- Pt2PdAu3 [P-3m1]: HSE12 volume 16.2 Å³/atom
- calcium zinc oxide Ca3ZnO [Pm-3m]: HSE06 volume 22.7 Å³/atom
- silver potassium hydride AgKH2 [R3m]: vdW-DF3-opt2 volume 14.2 Å³/atom
- In2Ga3Sb5 [I-4m2]: PBEsol volume 30.9 Å³/atom
- Hf2Mo intermetallic [C2/m]: r²SCAN volume 19.8 Å³/atom
- TaCr2Mn [F-43m]: LAK volume 13.3 Å³/atom
- Y2Se3 [C2/m], +1.5% biaxial strain in the (001) plane: PET-OMat-S (machine-learned potential) volume 29.7 Å³/atom
- SiO2 [I-42d]: PET-MAD-S 1.6 (machine-learned potential) volume 14.9 Å³/atom [experiment: SiO2 (P3221): volume = 12.56 Å³/atom (diffraction)]
- lithium tin arsenide LiSnAs [P6_3mc]: r²SCAN volume 23.0 Å³/atom
- HfZrAl [Pm]: r2SCAN+D3(BJ) volume 20.3 Å³/atom
- LuAgSSe [R-3m]: PET-OMAD-S (machine-learned potential) volume 21.7 Å³/atom
- NbNi2 intermetallic [Immm]: AM05 volume 12.6 Å³/atom